Simulation summary

With HLE17, we obtain for In1 S6 Sb3 (Cmc2₁) a calculated largest energy gap near the Fermi level of 1.618 eV and a calculated energy gap between occupied and unoccupied states of 1.618 eV.
With DFT-HSE06, we obtain for As1 In3 P1 Sb1 (P4̄m2) a calculated largest energy gap near the Fermi level of 0.341 eV and a calculated energy gap between occupied and unoccupied states of 0.341 eV.
Calculations on rocksalt yttrium mononitride (Fm3̄m) with DFT-HSE06 yield a calculated largest energy gap near the Fermi level of 1.096 eV and a calculated energy gap between occupied and unoccupied states of 1.096 eV. In experiments on YN (Fm-3m), the band gap is 1.5 eV.
Calculations on a neutral vacancy on the Tl sublattice (V(Tl)) (5-fold site) in Te4 Tl4 Zr1 (C2/m) (27 atoms/cell) with DFT-r2SCAN yield a calculated largest energy gap near the Fermi level of 0.700 eV and a calculated energy gap between occupied and unoccupied states of 0.000 eV.
With r2SCAN0, we obtain for Sc replacing Pb (Sc(Pb)) in tetragonal PTO (P4mm) (substitution level 1/8) a calculated largest energy gap near the Fermi level of 2.293 eV, a total spin magnetic moment of the cell of 1 Bohr magnetons and a maximum site-projected spin moment of 0.355 Bohr magnetons.
Calculations on O replacing C (O(C)) (site 2 of 5) in 15R-silicon carbide (R3m) (substitution level 1/35) with DFT-HSE06 yield a calculated largest energy gap near the Fermi level of 2.474 eV and a calculated energy gap between occupied and unoccupied states of 0.000 eV. As measured, undoped SiC (15R, R3m) has a band gap of 2.9 eV (indirect).
With B3PW91, we obtain for Mg1 O3 V1 (Cmcm) a calculated largest energy gap near the Fermi level of 4.082 eV, a calculated energy gap between occupied and unoccupied states of 4.082 eV and a maximum site-projected spin moment of 1.012 Bohr magnetons.
With B3PW91, we obtain for S replacing Se (S(Se)) (site 2 of 6) in Bi3 In1 Se6 (P2₁/m) (substitution level 1/24) a calculated largest energy gap near the Fermi level of 1.319 eV and a calculated energy gap between occupied and unoccupied states of 1.319 eV. In the lab, Bi1.5In0.5Se3 (alloy, R-3m) shows a band gap of 0.6 eV (film, optical).
Calculations on Au replacing Zn (Au(Zn)) (site 3 of 5) in Mg1 S5 Se1 Zn5 (Pm) (substitution level 1/20) with DFT-HSE06 yield a calculated largest energy gap near the Fermi level of 2.098 eV, a calculated energy gap between occupied and unoccupied states of 0.615 eV, a total spin magnetic moment of the cell of 1 Bohr magnetons and a maximum site-projected spin moment of 0.288 Bohr magnetons.
Calculations on Br replacing Te (Br(Te)) (7-fold site) in K1 Na1 Pt1 Te2 (Cmc2₁) (substitution level 1/12) with DFT-PBEsol yield a calculated largest energy gap near the Fermi level of 0.601 eV and a calculated energy gap between occupied and unoccupied states of 0.000 eV.
Calculations on Al1 Ga5 In1 Sb7 (Cm) (pair in the close arrangement) with DFT-HSE06 yield a calculated largest energy gap near the Fermi level of 0.750 eV, a calculated energy gap between occupied and unoccupied states of 0.750 eV and a pair interaction energy E_int (negative values indicate attraction) of -0.019 eV.
With DFT-HSE06, we obtain for the neutral H interstitial (Hᵢ) in Br1 Cl5 Pt1 Tl2 (I4mm) (36 atoms/cell) a calculated largest energy gap near the Fermi level of 1.790 eV, a calculated energy gap between occupied and unoccupied states of 1.790 eV, a total spin magnetic moment of the cell of 1 Bohr magnetons and a maximum site-projected spin moment of 0.480 Bohr magnetons.
With DFT-HSE06, we obtain for Ge replacing Al (Ge(Al)) in Al1 C2 O6 Rb1 (R3̄) (substitution level 1/4) a calculated largest energy gap near the Fermi level of 3.296 eV, a calculated energy gap between occupied and unoccupied states of 1.266 eV, a total spin magnetic moment of the cell of 1 Bohr magnetons and a maximum site-projected spin moment of 0.383 Bohr magnetons.
With r2SCAN+D3(BJ), we obtain for 1T-tin(IV) selenide (P3̄m1) a calculated largest energy gap near the Fermi level of 0.926 eV and a calculated energy gap between occupied and unoccupied states of 0.926 eV. In experiments on SnSe2 (P-3m1), the band gap is 1.0 eV.
With DFT-PBEsol, we obtain for O replacing Se (O(Se)) (site 1 of 2) in Pb7 S2 Se3 Te2 (P1̄) (substitution level 1/6) a calculated largest energy gap near the Fermi level of 0.366 eV and a calculated energy gap between occupied and unoccupied states of 0.366 eV.
Calculations on Te replacing As (Te(As)) (site 1 of 5) in As5 Ga1 In5 Sb1 (Cm) (substitution level 1/15) with DFT-HSE06 yield a calculated largest energy gap near the Fermi level of 0.304 eV and a calculated energy gap between occupied and unoccupied states of 0.000 eV.
With DFT-HSE06, we obtain for Sn substituting for Sb (next to 3 Ba and 6 K) in KBaSb (P31m) (1 in 18) a calculated largest energy gap near the Fermi level of 1.038 eV, a calculated energy gap between occupied and unoccupied states of 1.038 eV, a total spin magnetic moment of the cell of 1 Bohr magnetons and a maximum site-projected spin moment of 0.500 Bohr magnetons.
Calculations on the neutral Cu interstitial (Cuᵢ) in In1 La1 Po2 (Amm2) (24 atoms/cell) with r2SCAN+D3(BJ)+SOC yield a calculated largest energy gap near the Fermi level of 0.282 eV and a calculated energy gap between occupied and unoccupied states of 0.000 eV.
With DFT-r2SCAN, we obtain for a neutral V-on-P antisite in a sheet of VPO5 (28-atom cell) a calculated largest energy gap near the Fermi level of 1.977 eV and a calculated energy gap between occupied and unoccupied states of 1.977 eV.
Calculations on Li replacing Bi (Li(Bi)) (site 2 of 2) in Bi4 Ge1 Te7 (P3̄m1) (8.33% Li doping) with r2SCAN+rVV10 yield a calculated largest energy gap near the Fermi level of 0.738 eV and a calculated energy gap between occupied and unoccupied states of 0.000 eV. When undoped Bi4 Ge1 Te7 (P-3m1) is measured, the band gap is 0.22 eV (0 K, intrinsic conductivity against temperature).
With DFT-HSE06, we obtain for Ba1 H4 Mg1 (Cmcm) a calculated largest energy gap near the Fermi level of 3.272 eV and a calculated energy gap between occupied and unoccupied states of 3.272 eV.
Calculations on I substituting for Cl in Cs2NaBiCl6 (Fm-3m) (1 in 18) with B3PW91 yield a calculated largest energy gap near the Fermi level of 4.855 eV and a calculated energy gap between occupied and unoccupied states of 4.855 eV. In experiments on undoped Cs2NaBiCl6 (Fm-3m), the optical gap is 3.42 eV (UV-vis absorption).
With DFT-HSE06, we obtain for Ge4 O9 Sn1 (C2) a calculated largest energy gap near the Fermi level of 4.631 eV and a calculated energy gap between occupied and unoccupied states of 4.631 eV.
With HSE06+D3(BJ), we obtain for C3Se2Cl4 (P21/m) a calculated largest energy gap near the Fermi level of 2.532 eV and a calculated energy gap between occupied and unoccupied states of 2.532 eV.
With DFT-HSE06, we obtain for Si replacing Ge (Si(Ge)) (site 3 of 3) in ordered Sn₀.₂₅Ge₀.₇₅O₂ (Pmmm) (substitution level 1/9) a calculated largest energy gap near the Fermi level of 3.287 eV and a calculated energy gap between occupied and unoccupied states of 3.287 eV.
With DFT-HSE06, we obtain for chalcopyrite copper aluminum telluride a calculated largest energy gap near the Fermi level of 2.274 eV and a calculated energy gap between occupied and unoccupied states of 2.274 eV. Measurements on CuAlTe2 (I-42d) find a band gap of 2.06 eV (chalcopyrite, 300 K).
With GW (G0W0@r2SCAN), we obtain for sodium fluorotitanate (Na₂TiF₆) (P3̄1m) a calculated largest energy gap near the Fermi level of 9.803 eV and a calculated energy gap between occupied and unoccupied states of 9.803 eV.
Calculations on a neutral vacancy on the Se sublattice (V(Se)) (next to 2 Cr, 1 Ga and 1 Zn) in Cr3 Ga1 Se8 Zn2 (R3̄m) (28 atoms/cell) with DFT-HSE06 (remark: not the ground state; doubtful: the moment doesn't fit the electron count, so bands are partly filled on this k-mesh) yield a calculated largest energy gap near the Fermi level of 0.249 eV, a calculated energy gap between occupied and unoccupied states of 0.000 eV, a total spin magnetic moment of the cell of 19.75 Bohr magnetons and a maximum site-projected spin moment of 3.596 Bohr magnetons.
With evGW0@r2SCAN, we obtain for SnGe2Si3N8 (R-3m) a calculated largest energy gap near the Fermi level of 3.470 eV and a calculated energy gap between occupied and unoccupied states of 3.470 eV.
With DFT-PBEsol, we obtain for Bi replacing Sn (Bi(Sn)) in Ca1 Sn1 Sr2 Te4 (P2/m) (substitution level 1/4) a calculated largest energy gap near the Fermi level of 1.462 eV and a calculated energy gap between occupied and unoccupied states of 0.000 eV.
With DFT-HSE06, we obtain for a neutral In-on-Al antisite (In(Al)) (next to 4 P) in Al2 In5 N2 P5 (Imm2) (28 atoms/cell) a calculated largest energy gap near the Fermi level of 0.545 eV and a calculated energy gap between occupied and unoccupied states of 0.545 eV.
With HSE12, we obtain for a neutral S vacancy (site 2 of 6) in CdZn5S6 (Cm) (24-atom cell) a calculated largest energy gap near the Fermi level of 2.752 eV and a calculated energy gap between occupied and unoccupied states of 2.752 eV.